Calculated properties

- Sr2LaFeO6 (strontium lanthanum iron oxide) (Fm-3m, No. 225): SCAN (remark: not the ground state) magnetization M 0.3 μ_B/atom
- TiVCo2P2 (titanium vanadium cobalt phosphide) (P-4m2, No. 115): PBEsol magnetization M 0.2 μ_B/atom
- Co5Si (cobalt silicide) (Cmmm, No. 65): MS-B86bl magnetization M 1.2 μ_B/atom
- Hf4WCr intermetallic (P4/mmm, No. 123): SCAN+rVV10 magnetization M 0.5 μ_B/atom
- Fe7Mn intermetallic (Im-3m, No. 229): WC magnetization M 2.1 μ_B/atom
- GdTaO4 (P2/c), +1.5% shear strain between [010] and [100]: PBEsol magnetization M 1.2 μ_B/atom; vs experiment: unstrained GdTaO4 (C2/c): saturation moment per atom 1.147 μB (powder, saturating magnetisation at 2 K and 9 T)
- MnIrGa intermetallic (I4mm, No. 107): PBEsol (remark: not the ground state) magnetization M 0.4 μ_B/atom
- Co2NiAl intermetallic (P4/mmm, No. 123), external pressure of 3 GPa: BEEF-vdW magnetization M 0.7 μ_B/atom
- L21 GaMnCo2, +3% strain applied along the [111] axis: HSE06 magnetization M 1.9 μ_B/atom; vs experiment: unstrained GaMnCo2 (L21 full Heusler (Cu2MnAl type), Fm-3m): saturation moment per atom 1.012 μB (magnetometry)
- Pt7Ni2 intermetallic (P-31m, No. 162), biaxially strained by +2.4% in the (11-20) plane: r2SCAN magnetization M 0.5 μ_B/atom
- WRuCoNi (Pmmm), +3% biaxial strain in the (001) plane: WC magnetization M 0.2 μ_B/atom
- TiV3C2 (titanium vanadium carbide) (P3m1, No. 156), in the TiTa3C2 lattice: PBEsol magnetization M 0.1 μ_B/atom